We ran r2SCAN on Sr3Lu4O9 (R3) and found that its maximum phonon wavenumber is 676 cm-1, its maximum ω_LO(Γ) is 676 cm-1, its phonon band center is 273 cm-1, its Θ_D from the first moment of the phonon DOS is 525 K, its largest gap in the phonon spectrum is 23 cm-1 and its vibrational energy at 0 K is 50.9 meV atom⁻¹.
We ran r2SCAN on CaYO(BO3) (Pnma) and found that its maximum phonon wavenumber is 1364 cm-1, its maximum ω_LO(Γ) is 1364 cm-1, its phonon band center is 449 cm-1, its Θ_D from the first moment of the phonon DOS is 861 K, its largest gap in the phonon spectrum is 255 cm-1 and its vibrational energy at 0 K is 83.5 meV atom⁻¹.
We ran r2SCAN on Cs3B6H12S4Br (P63mc) and found that its maximum phonon wavenumber is 2532 cm-1, its maximum ω_LO(Γ) is 2532 cm-1, its phonon band center is 829 cm-1, its Θ_D from the first moment of the phonon DOS is 1591 K, its largest gap in the phonon spectrum is 1294 cm-1 and its vibrational energy at 0 K is 154.2 meV atom⁻¹.
We ran r2SCAN on BaLaCuO4 (I4mm) (remark: may be too low, without LO-TO splitting) and found that its maximum phonon wavenumber is 560 cm-1.
When ZrFe4Si2 (Pnnm) is calculated with r2SCAN, the maximum phonon wavenumber is 417 cm-1, the phonon band center is 242 cm-1, the Θ_D from the first moment of the phonon DOS is 464 K, the largest gap in the phonon spectrum is 41 cm-1, the vibrational energy at 0 K is 45.0 meV atom⁻¹ and the constant-volume specific heat capacity at 298 K is 0.416 kJ/(kg K).
We ran r2SCAN on Zn2SiO4-III (Pnma) and found that its maximum phonon wavenumber is 1031 cm-1, its maximum ω_LO(Γ) is 1031 cm-1, its phonon band center is 426 cm-1, its Θ_D from the first moment of the phonon DOS is 816 K, its largest gap in the phonon spectrum is 213 cm-1 and its vibrational energy at 0 K is 79.1 meV atom⁻¹. Experimentally, Zn2SiO4 (willemite, R-3) has a Debye temperature of 815 K (298 K, calorimetric, effective value from heat capacity at room temperature).
We ran r2SCAN on SrCrO4 (P21/c) and found that its maximum phonon wavenumber is 1017 cm-1, its maximum ω_LO(Γ) is 1016 cm-1, its phonon band center is 385 cm-1, its Θ_D from the first moment of the phonon DOS is 739 K, its largest gap in the phonon spectrum is 418 cm-1 and its vibrational energy at 0 K is 71.6 meV atom⁻¹.
When Ni2Zn3Ge (Fd-3m) is calculated with r2SCAN, the maximum phonon wavenumber is 305 cm-1, the phonon band center is 158 cm-1, the Θ_D from the first moment of the phonon DOS is 302 K, the largest gap in the phonon spectrum is 41 cm-1, the vibrational energy at 0 K is 29.3 meV atom⁻¹ and the constant-volume specific heat capacity at 298 K is 0.366 kJ/(kg K).
We ran r²SCAN+U+rVV10 on CoMnO4 (Pmc21) and found that its maximum phonon wavenumber is 708 cm-1, its maximum ω_LO(Γ) is 708 cm-1, its phonon band center is 446 cm-1, its Θ_D from the first moment of the phonon DOS is 855 K, its largest gap in the phonon spectrum is 0 cm-1 and its vibrational energy at 0 K is 82.9 meV atom⁻¹.
When Mg4Te3S (Pmm2) is calculated with r²SCAN+rVV10, the maximum phonon wavenumber is 356 cm-1, the maximum ω_LO(Γ) is 356 cm-1, the phonon band center is 180 cm-1, the Θ_D from the first moment of the phonon DOS is 345 K, the largest gap in the phonon spectrum is 17 cm-1 and the vibrational energy at 0 K is 33.5 meV atom⁻¹.
We ran r²SCAN+rVV10 on AgGaTe2 (P-4m2) (remark: may be too low, without LO-TO splitting) and found that its maximum phonon wavenumber is 233 cm-1.
We ran r²SCAN+rVV10 on YAgBi2S5 (Cmc21) and found that its maximum phonon wavenumber is 334 cm-1 and its maximum ω_LO(Γ) is 334 cm-1.
We ran r2SCAN on AgBi2RhO6 (R3) (remark: may be too low, without LO-TO splitting) and found that its maximum phonon wavenumber is 574 cm-1.
We ran r2SCAN on Sm3NiAlS7 (P63) and found that its maximum phonon wavenumber is 494 cm-1, its maximum ω_LO(Γ) is 493 cm-1, its phonon band center is 208 cm-1, its Θ_D from the first moment of the phonon DOS is 399 K, its largest gap in the phonon spectrum is 71 cm-1 and its vibrational energy at 0 K is 38.7 meV atom⁻¹.
When SrAl2C2 (P-3m1) is calculated with r2SCAN, the maximum phonon wavenumber is 704 cm-1, the maximum ω_LO(Γ) is 704 cm-1, the phonon band center is 379 cm-1, the Θ_D from the first moment of the phonon DOS is 728 K, the largest gap in the phonon spectrum is 0 cm-1 and the vibrational energy at 0 K is 70.6 meV atom⁻¹.
We ran r2SCAN on Bi2O2Te (I4/mmm) (remark: may be too low, without LO-TO splitting) and found that its maximum phonon wavenumber is 477 cm-1.
When PdF4 (Fdd2) is calculated with r2SCAN, the maximum phonon wavenumber is 687 cm-1, the maximum ω_LO(Γ) is 687 cm-1, the phonon band center is 322 cm-1, the Θ_D from the first moment of the phonon DOS is 617 K, the largest gap in the phonon spectrum is 80 cm-1 and the vibrational energy at 0 K is 59.9 meV atom⁻¹.
When YbCdPb (P-62m) is calculated with r2SCAN, the maximum phonon wavenumber is 135 cm-1, the phonon band center is 76 cm-1, the Θ_D from the first moment of the phonon DOS is 146 K, the largest gap in the phonon spectrum is 0 cm-1, the vibrational energy at 0 K is 14.1 meV atom⁻¹ and the constant-volume specific heat capacity at 298 K is 0.150 kJ/(kg K).
We ran r2SCAN on Cs2MgH4 (Pnma) and found that its maximum phonon wavenumber is 1349 cm-1, its phonon band center is 463 cm-1, its Θ_D from the first moment of the phonon DOS is 888 K, its largest gap in the phonon spectrum is 446 cm-1, its vibrational energy at 0 K is 86.1 meV atom⁻¹ and its constant-volume specific heat capacity at 298 K is 0.403 kJ/(kg K).
We ran r2SCAN on Cu2SnS2 (Pm) and found that its maximum phonon wavenumber is 331 cm-1, its phonon band center is 149 cm-1, its Θ_D from the first moment of the phonon DOS is 286 K, its largest gap in the phonon spectrum is 23 cm-1, its vibrational energy at 0 K is 27.7 meV atom⁻¹ and its constant-volume specific heat capacity at 298 K is 0.379 kJ/(kg K).
We ran r2SCAN on SrNiSi3 (I4mm) and found that its maximum phonon wavenumber is 352 cm-1, its phonon band center is 220 cm-1, its Θ_D from the first moment of the phonon DOS is 422 K, its largest gap in the phonon spectrum is 10 cm-1, its vibrational energy at 0 K is 40.9 meV atom⁻¹ and its constant-volume specific heat capacity at 298 K is 0.488 kJ/(kg K). Experiment gives it a Debye temperature of 458 K (polycrystal, calorimetric, low-temperature heat capacity).
When olivine-type CaYGaO4 (Pnma) is calculated with r2SCAN, the maximum phonon wavenumber is 740 cm-1, the maximum ω_LO(Γ) is 740 cm-1, the phonon band center is 338 cm-1, the Θ_D from the first moment of the phonon DOS is 647 K, the largest gap in the phonon spectrum is 0 cm-1 and the vibrational energy at 0 K is 62.8 meV atom⁻¹.
When weberite-type Ho3TaO7 is calculated with r2SCAN, the maximum phonon wavenumber is 900 cm-1, the maximum ω_LO(Γ) is 900 cm-1, the phonon band center is 328 cm-1, the Θ_D from the first moment of the phonon DOS is 630 K, the largest gap in the phonon spectrum is 50 cm-1 and the vibrational energy at 0 K is 61.1 meV atom⁻¹.
When TaMo2O8 (Cm) is calculated with r²SCAN+U, the maximum phonon wavenumber is 1033 cm-1, the maximum ω_LO(Γ) is 1030 cm-1, the phonon band center is 385 cm-1, the Θ_D from the first moment of the phonon DOS is 739 K, the largest gap in the phonon spectrum is 218 cm-1 and the vibrational energy at 0 K is 71.6 meV atom⁻¹.
When C3H9AlCl3P (P21/m) is calculated with r²SCAN+rVV10, the maximum phonon wavenumber is 3141 cm-1, the phonon band center is 1033 cm-1, the Θ_D from the first moment of the phonon DOS is 1982 K, the largest gap in the phonon spectrum is 1559 cm-1, the vibrational energy at 0 K is 192.2 meV atom⁻¹ and the constant-volume specific heat capacity at 298 K is 0.991 kJ/(kg K).
We ran r2SCAN on Cu2ZnSiSe3S (Cm) and found that its maximum phonon wavenumber is 475 cm-1, its maximum ω_LO(Γ) is 475 cm-1, its phonon band center is 189 cm-1, its Θ_D from the first moment of the phonon DOS is 362 K, its largest gap in the phonon spectrum is 85 cm-1 and its vibrational energy at 0 K is 35.1 meV atom⁻¹.
We ran r2SCAN on Ba3Y2Cu2PtO10 (C2/m) and found that its maximum phonon wavenumber is 652 cm-1, its maximum ω_LO(Γ) is 642 cm-1, its phonon band center is 289 cm-1, its Θ_D from the first moment of the phonon DOS is 554 K, its largest gap in the phonon spectrum is 0 cm-1 and its vibrational energy at 0 K is 53.7 meV atom⁻¹.
When PbSnTe2 (R-3m) is calculated with r²SCAN+rVV10, the maximum phonon wavenumber is 135 cm-1, the maximum ω_LO(Γ) is 126 cm-1, the phonon band center is 73 cm-1, the Θ_D from the first moment of the phonon DOS is 140 K, the largest gap in the phonon spectrum is 0 cm-1 and the vibrational energy at 0 K is 13.5 meV atom⁻¹. In experiments on Pb0.50Sn0.50Te (alloy, NaCl type, Fm-3m), the Debye temperature is 181.7 K (6.8e+19 carriers per cm³, from elastic constants).
We ran r²SCAN+rVV10 on AgB4O6F (C2) and found that its maximum phonon wavenumber is 1550 cm-1, its maximum ω_LO(Γ) is 1548 cm-1, its phonon band center is 628 cm-1, its Θ_D from the first moment of the phonon DOS is 1204 K, its largest gap in the phonon spectrum is 114 cm-1 and its vibrational energy at 0 K is 116.8 meV atom⁻¹.
We ran r2SCAN on FePSe (P21/c) and found that its maximum phonon wavenumber is 440 cm-1, its maximum ω_LO(Γ) is 440 cm-1, its phonon band center is 274 cm-1, its Θ_D from the first moment of the phonon DOS is 525 K, its largest gap in the phonon spectrum is 0 cm-1 and its vibrational energy at 0 K is 50.9 meV atom⁻¹.
When Ru-1212 (Sr2GdCu2RuO8) (P4/mbm) is calculated with r2SCAN (remark: may be too low, without LO-TO splitting), the maximum phonon wavenumber is 732 cm-1.
We ran r2SCAN on La2Ti2O7 (P21) and found that its maximum phonon wavenumber is 830 cm-1, its maximum ω_LO(Γ) is 823 cm-1, its phonon band center is 340 cm-1, its Θ_D from the first moment of the phonon DOS is 651 K, its largest gap in the phonon spectrum is 25 cm-1 and its vibrational energy at 0 K is 63.1 meV atom⁻¹.